First-principles data

Formula & Symmetry & System & Theory & Remark & Result & experimental value \\
\hline
KScNb2O6 & P4/mmm & - & PBE & - & density ρ 4.734 g/cm^3; average nearest-neighbor distance 2.147 Å; cell parameter a 4.020 Å; length of lattice vector c 7.940 Å; mean distance between the niobium site and the 6 closest atoms 2.007 Å & - \\
body-centered tetragonal In & - & - & PBEsol & - & DOS within ~0.2 eV of E_F 0.472 states/eV per atom; elastic modulus C11 44.20 GPa; elastic modulus C12 46.50 GPa; elastic modulus C13 45.74 GPa; elastic modulus C33 44.17 GPa; elastic modulus C44 11.15 GPa & C11 44.5 GPa (single crystal, 293 K), C12 39.5 GPa (single crystal, 293 K), C13 40.5 GPa (single crystal, 293 K), C33 44.4 GPa (single crystal, 293 K), C44 6.52 GPa (tetragonal, single crystal) \\
VPdGe & P4/nmm & - & PBEsol & - & mean atomic volume 15 Å3/atom & - \\
L10 PdZn & - & - & r²SCAN & - & DOS within ~0.2 eV of E_F 0.210 states/eV per atom; Fermi velocity averaged over the Fermi surface 11.14 10⁵ m/s & - \\
GeSiO₄ & C2 & external pressure of 6 GPa & PBE & - & mean atomic volume 13 Å3/atom & - \\
GeSi2 & C2/m & +3% uniaxial strain along [100] & r²SCAN & - & electron effective mass 0.22 m_0 & - \\
BeCd₂HgTe₄ & Pm & +1.5% biaxial (010) strain at constant perpendicular cell length & PBE & - & reciprocal of the direction-averaged inverse hole effective mass 0.126 m_0; strain energy E_s 3.788 meV per atom; mean biaxial stress (tension positive) 1.308 GPa & - \\
Fe₇Pd & Im3̄m & - & LAK & - & DOS within ~0.2 eV of E_F 0.587 states/eV per atom; degree of spin polarisation around E_F -61.54 %; largest local spin magnetic moment μ_spin 3.070 μ_B & - \\
FePt₄Ni₃ & P4mm & - & PBEsol & - & DOS within ~0.2 eV of E_F 1.154 states/eV per atom; degree of spin polarisation around E_F -48.33 %; largest local spin magnetic moment μ_spin 3.052 μ_B & - \\
Li₂TaNbO₆ & R3 & - & RPBE & - & reciprocal of the direction-averaged inverse hole effective mass 2.012 m_0 & - \\
CoCuAl & P3m1 & - & PBE & - & Drude ħω_p (c-axis component) 5.570 eV; orientation-averaged ρλ product 10.97 10⁻¹⁶ Ω m²; product of resistivity and electron mean free path in the ab plane 11.19 10⁻¹⁶ Ω m²; ρ_0λ along c 10.56 10⁻¹⁶ Ω m² & - \\
NdYFe₂Al₂ & Amm2 & - & PBE & - & ΔH_f -0.2 eV per atom & - \\
GeTiO₄ & P6₃mc & - & MACE-MPA-0 (machine-learned potential) & - & ΔH_f -2.5 eV per atom & - \\
orthorhombic FeTe₂ & - & +2% uniaxial deformation along [010] & PET-OMat-S (machine-learned potential) & without LO-TO splitting & top zone-centre optical mode 254 cm⁻¹ & - \\
AuGa₃ & Amm2 & - & PBEsol & - & longest Ga–X distance (X = first-shell neighbor) 3.055 Å & - \\
Ag2MgGeS4 & I-4 & - & PET-MAD-S 1.6 (machine-learned potential) & - & elastic modulus C44 19.62 GPa & - \\
HfZrSnSe₆ & P3m1 & (0001) biaxial strain, ε = +2% & PBE0@PBE & - & computed energy gap 1.6 eV & - \\
CoNi3 & Cmmm & - & MS2 & - & DOS within ~0.2 eV of E_F 0.342 states/eV per atom; Fermi velocity averaged over the Fermi surface 5.676 10⁵ m/s; degree of spin polarisation around E_F -9.82 %; largest local spin magnetic moment μ_spin 1.696 μ_B & CoNi3 (alloy, Fm-3m): ordered moment 1.9 μB (for Co, neutron diffuse scattering) \\
MgCdSSe & R3m & -2.4% uniaxial deformation along [0001] & PBEsol & - & strain energy E_s 2.922 meV per atom; stress along the uniaxial loading direction (positive for tension) -1.446 GPa & - \\
Mg₄SSe₃ & R3m & - & PBE & - & mean atomic volume 26 Å3/atom & - \\
CaSrO₄ & I422 & -1.5% uniaxial deformation along [001] & vdW-DF2 & - & strain energy E_s 2.448 meV per atom; stress along the uniaxial loading direction (positive for tension) -3.267 GPa & - \\
Sc₃InN₄ & Cmmm & (001) biaxial strain, ε = -2.4% & GLLB-SC & - & reciprocal of the direction-averaged inverse hole effective mass 0.584 m_0 & - \\
Mo2S3Te & P3m1 & +0.75% uniaxial strain along [0001] & GW (G0W0 from PBE) & - & computed energy gap 0.8 eV & - \\
Y₂InAl₂N₅ & R3m & - & r²SCAN & - & ΔH_f -1.1 eV per atom & - \\